We ran PBE on La3Al in Pm-3m and found that its cell volume per atom is 31.0 Å3/atom.
When In1 Nb1 S4 in Cmmm is calculated with PBE, the cell volume per atom is 23.1 Å3/atom.
When In2Ga2SSe3 in P3m1 is calculated with PET-OMat-S+D3(BJ) (machine-learned potential), the cell volume per atom is 26.2 Å3/atom.
We ran MACE-MPA-0 (machine-learned potential) on La2ScTiO6 in P4/mmm and found that its cell volume per atom is 12.9 Å3/atom.
When TiCd2 in P63/mmc is calculated with PBE, the cell volume per atom is 20.6 Å3/atom.
When Ge2 O5 Sc2 in P3̄m1 is calculated with rev-vdW-DF2, the cell volume per atom is 13.1 Å3/atom.
We ran rigid-ion Morse (force field) on Al1 O6 Sc3 in Cm (uniaxial strain ∥ [010]: +1.6%) and found that its cell volume per atom is 11.5 Å3/atom.
When Ag5 Hf1 Sn2 in Pmm2 is calculated with PBEsol, the cell volume per atom is 18.7 Å3/atom.
When Fe2CoNi in P4mm is calculated with PET-OMat-S (machine-learned potential), the cell volume per atom is 11.4 Å3/atom.
When TaNbP2 in P3m1 is calculated with PET-OMat-S (machine-learned potential), the cell volume per atom is 19.3 Å3/atom.
When Ca1 O6 Ru2 Sr1 in P4/mmm is calculated with CHGNet 0.3.0 (machine-learned potential), the cell volume per atom is 12.4 Å3/atom.
When Cd1 S1 Se1 Zn1 in P6̄m2 is calculated with rev-vdW-DF2, the cell volume per atom is 26.4 Å3/atom.
When Ga1 Ge2 Ta1 in P6₃mc is calculated with PBE, the cell volume per atom is 19.7 Å3/atom.
When LiH in Fm-3m (-3% biaxial strain in the (111) plane) is calculated with MACE-MPA-0+D3(BJ) (machine-learned potential), the cell volume per atom is 7.0 Å3/atom. As measured, unstrained LiH (Fm-3m) has a volume of 8.16 Å³/atom (diffraction).
We ran PET-OMAD-S (machine-learned potential) on monoclinic CoGe in C2/m (+1.2% biaxial strain in the (001) plane) and found that its cell volume per atom is 13.0 Å3/atom.
We ran PBEsol on HfTiO2S2 in Cmmm (at 8 GPa) and found that its cell volume per atom is 14.5 Å3/atom.
We ran r2SCAN+rVV10 on Pb1 S1 in P6₃mc and found that its cell volume per atom is 27.0 Å3/atom. When Pb1 S1 (Fm-3m) is measured, the volume is 25.91 Å³/atom (150 K, diffraction).
When In1 Ti3 in Pm3̄m is calculated with PET-OMat-S (machine-learned potential), the cell volume per atom is 18.1 Å3/atom.
We ran PET-OMat-S (machine-learned potential) on Ge1 Si1 Ta1 Ti1 in Pmm2 (uniaxial strain ∥ [010]: -2%) and found that its cell volume per atom is 16.1 Å3/atom.
We ran MACE-MPA-0 (machine-learned potential) on Ca1 O2 Pb1 in Pmma and found that its cell volume per atom is 17.1 Å3/atom.
When ordered ZnSe₀.₅Te₀.₅ in P1 is calculated with Stillinger-Weber (force field), the cell volume per atom is 25.6 Å3/atom.
We ran r²SCAN on beta′-MoO₃ (biaxially strained by -1% in the (001) plane) and found that its cell volume per atom is 13.2 Å3/atom. When unstrained MoO3 (P21/c) is measured, the volume is 13.34 Å³/atom (diffraction).
When Al5 Cu3 in Pm (biaxially strained by -2.4% in the (001) plane) is calculated with EAM (force field), the cell volume per atom is 13.0 Å3/atom.
We ran MACE-MPA-0 (machine-learned potential) on O6 Pb2 Sn1 Zr1 in P4mm and found that its cell volume per atom is 14.7 Å3/atom.
When ordered Hf₀.₅Zr₀.₅S₂ in I4̄m2 is calculated with LDA, the cell volume per atom is 21.9 Å3/atom.
We ran PBEsol on FePd2Pt in Pmmm and found that its cell volume per atom is 14.1 Å3/atom.
We ran PBE on Nb1 Ni1 Si4 in Amm2 (at a pressure of 4 GPa) and found that its cell volume per atom is 13.4 Å3/atom.
We ran PET-OMAD-S (machine-learned potential) on C1 Ge1 Pb1 Si1 in P3m1 (biaxially strained by -3.6% in the (0001) plane) and found that its cell volume per atom is 18.7 Å3/atom.
When Au1 Ga1 Se1 Te1 in R3m is calculated with r2SCAN+D3(BJ), the cell volume per atom is 25.3 Å3/atom.
When tetragonal spinel LiZnNbO₄ is calculated with PBEsol, the cell volume per atom is 11.0 Å3/atom. In experiments on it, the volume is 11.07 Å³/atom (293 K, diffraction).
When Cu5 Pd1 Sn2 in Pm (uniaxial strain ∥ [100]: +0.5%) is calculated with r²SCAN, the cell volume per atom is 14.4 Å3/atom.
We ran MACE-MPA-0 (machine-learned potential) on ordered Hf₀.₂₅Ti₀.₇₅O₂ in P4̄m2 and found that its cell volume per atom is 12.4 Å3/atom.